Na3Lu5Au2O10 in R-3m, rhombohedral by hybrid DFT (HSE06) => calculated least direct gap 3.69 eV
beryllium nitride in Pn-3m, cubic by DFT (r2SCAN) => calculated least direct gap 3.05 eV; vs experimental value: Be3N2 (Ia-3): band gap 3.8 eV (film, ellipsometry)
lithium metagermanate in Cmc21, orthorhombic by hybrid DFT (HSE06) => calculated least direct gap 5.74 eV; vs experimental value: optical gap 6.0 eV
CoS2O7 in C2, monoclinic by r2SCAN+U => calculated least direct gap 3.87 eV
YO(OH) in Pmn21 by hybrid DFT (HSE06) => calculated least direct gap 6.63 eV, density 4.38 g/cm³, energy above competing phases 28 meV/atom
HgCdSe2 in P212121, orthorhombic by hybrid DFT (HSE06) => calculated least direct gap 1.10 eV
tetragonal rutile tin dioxide by r2SCANh => calculated least direct gap 2.79 eV, density 6.98 g/cm³; vs experimental value: band gap 3.6 eV (bulk), density 6.95 g/cm³ (298 K)
KAgPO4 in Pccm by DFT (r2SCAN) => calculated least direct gap 0.77 eV
Ba2NiTcO6 in Fm-3m, cubic by hybrid DFT (HSE06) => calculated least direct gap 1.20 eV, density 6.79 g/cm³
Ta2CN2 in P-3m1 by hybrid DFT (HSE06) => calculated least direct gap 1.21 eV
K2ZnCoF6 in P4/mmm, tetragonal by r2SCAN+U => calculated least direct gap 3.92 eV
Cs2KYCl6 in Fm-3m by hybrid DFT (HSE06) => calculated least direct gap 6.44 eV, density 2.81 g/cm³, energy above competing phases 11 meV/atom
CaZn(CO3)2 in R-3, rhombohedral by hybrid DFT (HSE06) => calculated least direct gap 7.14 eV
magnesium sulfate in Cmcm, orthorhombic by hybrid DFT (HSE06) => calculated least direct gap 7.82 eV, density 2.97 g/cm³, energy above competing phases -64 meV/atom; vs experimental value: density 2.96 g/cm³ (orthorhombic)
CsPaS3 in Pm-3m, cubic by r2SCAN+rVV10 => calculated least direct gap 1.46 eV
RbLa(O2)2 in I4/mcm, no spin by hybrid DFT (HSE06) => calculated least direct gap 5.14 eV, density 4.23 g/cm³
Cu9O2(PO4)4(OH)2 in P-1, triclinic by hybrid DFT (HSE06) => calculated least direct gap 3.66 eV
Mg2BeSe3 in Cmc21, orthorhombic by hybrid DFT (HSE06) => calculated least direct gap 3.90 eV
RbMgBe3F9 in R3 by DFT (r2SCAN) => calculated least direct gap 8.31 eV
Ba2TiSnO6 in Fm-3m, cubic by HSEsol => calculated least direct gap 4.85 eV, calculated band gap with spin-orbit coupling 4.79 eV, density 6.89 g/cm³, energy above competing phases -3 meV/atom
Sr2SeS in R-3m, rhombohedral by HSEsol => calculated least direct gap 3.60 eV, density 4.21 g/cm³, energy above competing phases 6 meV/atom
BiCl3 in P21/c by hybrid DFT (HSE06) => calculated least direct gap 4.18 eV
Sc2SbAsO6 in R3 by hybrid DFT (HSE06) => calculated least direct gap 4.99 eV
Mg4CdTe5 in I-4 by HSEsol => calculated least direct gap 2.89 eV, density 4.24 g/cm³, energy above competing phases 2 meV/atom
finnemanite (Pb5As3O9Cl) by hybrid DFT (HSE06) => calculated least direct gap 3.71 eV
AcCuOS in P4/nmm, tetragonal by r2SCANh => calculated least direct gap 2.72 eV, density 7.73 g/cm³, energy above competing phases -35 meV/atom
InAlSnCl6 in Pna21, orthorhombic by DFT (r2SCAN) => calculated least direct gap 3.83 eV, calculated band gap with spin-orbit coupling 3.77 eV
LaLuN2 in R-3m by DFT (r2SCAN) => calculated least direct gap 0.58 eV
KOH·5H2O in Cmm2, orthorhombic by r2SCAN+rVV10 => calculated least direct gap 5.34 eV
Ca2Zr3O8 in C2/m by DFT (r2SCAN) => calculated least direct gap 4.44 eV
PbTi2O6 in P-31m, trigonal by HSEsol => calculated least direct gap 3.06 eV, calculated band gap with spin-orbit coupling 2.65 eV, density 6.68 g/cm³, energy above competing phases 24 meV/atom
Mg2Hf5O12 in P-1 by hybrid DFT (HSE06) => calculated least direct gap 6.33 eV